Computed values

HfCoSi in F-43m by SevenNet-0 (machine-learned potential) (remark: without LO-TO splitting) => maximum zone-center phonon frequency (no LO-TO splitting) 269 cm-1
AgCuAuSn in F-43m by PET-OMat-S (machine-learned potential) (remark: without LO-TO splitting) => maximum zone-center phonon frequency (no LO-TO splitting) 126 cm-1
InGaN2 in P3m1 by PBE (remark: without LO-TO splitting) => maximum zone-center phonon frequency (no LO-TO splitting) 653 cm-1
Hf2NbMoN4 in P-6m2 by PET-OMAD-S (machine-learned potential) (remark: without LO-TO splitting) => maximum zone-center phonon frequency (no LO-TO splitting) 618 cm-1
ScInGa2O6 in R3 by PBEsol (remark: without LO-TO splitting) => maximum zone-center phonon frequency (no LO-TO splitting) 634 cm-1
LuY2N3 in Immm by MACE-MPA-0 (machine-learned potential) (remark: without LO-TO splitting) => maximum zone-center phonon frequency (no LO-TO splitting) 490 cm-1
Al4TeSe2S in P3m1, [1-100]–[0001] shear strain: +1.5% by PET-OMAD-S+D3(BJ) (machine-learned potential) (remark: without LO-TO splitting) => maximum zone-center phonon frequency (no LO-TO splitting) 457 cm-1
3R-MoSSe in R3m, uniaxially strained by +2% along [11-20], zero transverse strain by PBE+D3(BJ) (remark: without LO-TO splitting) => maximum zone-center phonon frequency (no LO-TO splitting) 432 cm-1 [experiment: MoSSe (P3m1): highest zone-centre phonon = 442 cm⁻¹ (film, 1 layer, 10 K, Raman)]